Simulation summary

| Crystal | Symmetry | Case | Theory | V/N [Å³ per atom] | measured |
|---|---|---|---|---|---|
| Ag3Cl2Br | P-6m2 | - | PBE+D3(BJ) | 22 | - |
| MnNb2B2 | P4/mbm | spins ferromagnetic | PBEsol | 11 | - |
| SnNiC | F-43m | - | r2SCAN | 14 | - |
| In4O4SeS | P-6m2 | - | r2SCAN | 15 | - |
| K2NaScF6 | P4/mmm | P4/mmm order with 33% unlike pairs | AM05 | 16 | K2NaScF6 (Fm-3m): volume 15.20 Å³/atom (diffraction) |
| In2GaN3 | P3m1 | - | PBE | 15 | - |
| CrRbCs2F7 | Cmmm | - | PBE+U | 20 | - |
| VTi6C2N5 | R3m | - | GFN1-xTB (tight binding) | 9 | - |
| ordered CdS0.5Se0.5 | R3m | R3m order with 25% unlike pairs | SevenNet-l3i5 (machine-learned potential) | 28 | - |
| lutetium nickel borocarbide (LuNi2B2C) | I4/mmm | -1.5% biaxial strain in the (001) plane | PBEsol | 10 | - |
| Hf2CB | R-3m | - | PET-OMAD-S (machine-learned potential) | 13 | - |
| CuFe2Sb2O8 | P-1 | - | PBE+U | 13 | - |
| GeGa2Se2Te2 | R-3m | - | LDA | 23 | - |
| Ag2Li3F5 | Immm | +0.8% biaxial strain in the (001) plane | PET-MAD-S 1.6 (machine-learned potential) | 11 | - |
| Zr2SrBaO6 | Cmmm | - | WC | 14 | - |
| CO2 | P63/mmc | - | PBE | 11 | CO2 (Pa-3): volume 14.82 Å³/atom (150 K, diffraction) |
| GeNbCSn | Pmm2 | at 4.5 GPa | rev-vdW-DF2 | 19 | - |
| WSiC2 | Pmn2_1 | - | PBEsol | 11 | - |
| SrSbSe3 | R-3 | - | PET-OMAD-S+D3(BJ) (machine-learned potential) | 29 | - |
| CuBiOTe | P4/nmm | - | PBE | 20 | - |
| ilmenite sodium metaniobate | - | - | SevenNet-l3i5 (machine-learned potential) | 13 | volume 12.83 Å³/atom (diffraction) |
| Al3NP2 | C222 | -1% uniaxial strain along [100] | PBEsol | 16 | - |
| Ru2W2GeSi7 | Pm | - | PBEsol | 13 | - |
| PdPtGe2 | Pmn21 | - | PBE | 17 | - |